Volume: calculated and measured

### K4Zr5O12 (P-3m1)
| source | value | notes |
|---|---|---|
| HSE06 | 14.58 Å³/atom | calculated |
| r2SCAN | 14.66 Å³/atom | calculated |
| r²SCAN+rVV10 | 14.54 Å³/atom | calculated |
| expt. | 14.58 Å³/atom | diffraction |

### Gd3Ni5Al19 (Cmcm)
| source | value | notes |
|---|---|---|
| r2SCAN | 16.11 Å³/atom | calculated |
| expt. | 16.41 Å³/atom | diffraction |

### Rb2Pt3S4 (Fmmm)
| source | value | notes |
|---|---|---|
| LDA | 23.19 Å³/atom | calculated |
| PBE | 26.59 Å³/atom | calculated |
| HSE06 | 25.91 Å³/atom | calculated |
| expt. | 25.59 Å³/atom | diffraction |

### TlF (Pbcm)
| source | value | notes |
|---|---|---|
| PBE0 | 25.02 Å³/atom | calculated |
| PBE | 26.02 Å³/atom | calculated |
| HSE06 | 25.28 Å³/atom | calculated |
| expt. | 21.68 Å³/atom | diffraction |

### MnO2 (I4/m)
| source | value | notes |
|---|---|---|
| r2SCAN | 11.14 Å³/atom | calculated |
| r²SCAN+U | 11.26 Å³/atom | calculated |
| HSE06 | 11.08 Å³/atom | calculated |
| expt. | 11.43 Å³/atom | diffraction |

### C20H8N2S4 (P21/c)
| source | value | notes |
|---|---|---|
| rVV10 | 11.51 Å³/atom | calculated |
| r²SCAN+rVV10 | 11.44 Å³/atom | calculated |
| HSE06+D3 | 12 Å³/atom | calculated |
| expt. | 11.75 Å³/atom | 173 K, diffraction |

### C7H9N (Fdd2)
| source | value | notes |
|---|---|---|
| HSE06+D3 | 9.145 Å³/atom | calculated |
| vdW-DF3-opt2 | 8.8 Å³/atom | calculated |
| rVV10 | 8.928 Å³/atom | calculated |
| expt. | 9.48 Å³/atom | 120 K, diffraction |

### C2N2Se3 (Pnma)
| source | value | notes |
|---|---|---|
| SevenNet-l3i5+D3(BJ) (machine-learned potential) | 20.31 Å³/atom | calculated |
| LDA | 19.06 Å³/atom | calculated |
| PET-OMAD-S+D3(BJ) (machine-learned potential) | 18.93 Å³/atom | calculated |
| expt. | 21.32 Å³/atom | 125 K, diffraction |
| expt. | 21.99 Å³/atom | diffraction |

### ZnSeO3 (Pbca)
| source | value | notes |
|---|---|---|
| HSE06 | 13.81 Å³/atom | calculated |
| PBEsol | 13.44 Å³/atom | calculated |
| PBE | 14.46 Å³/atom | calculated |
| expt. | 13.40 Å³/atom | diffraction |

### Na2Si2S5 (Cmcm)
| source | value | notes |
|---|---|---|
| r²SCAN+rVV10 | 22.77 Å³/atom | calculated |
| r2SCAN | 23.46 Å³/atom | calculated |
| expt. | 23.18 Å³/atom | diffraction |

### Cs3GaAs2 (P21/c)
| source | value | notes |
|---|---|---|
| r²SCAN+rVV10 | 39.32 Å³/atom | calculated |
| expt. | 40.30 Å³/atom | diffraction |

### CoNbO4 (C2/m)
| source | value | notes |
|---|---|---|
| PET-OMAD-S (machine-learned potential) | 11.61 Å³/atom | calculated |
| r2SCAN | 11.72 Å³/atom | calculated |
| PBE | 12.02 Å³/atom | calculated |
| expt. | 11.76 Å³/atom | diffraction |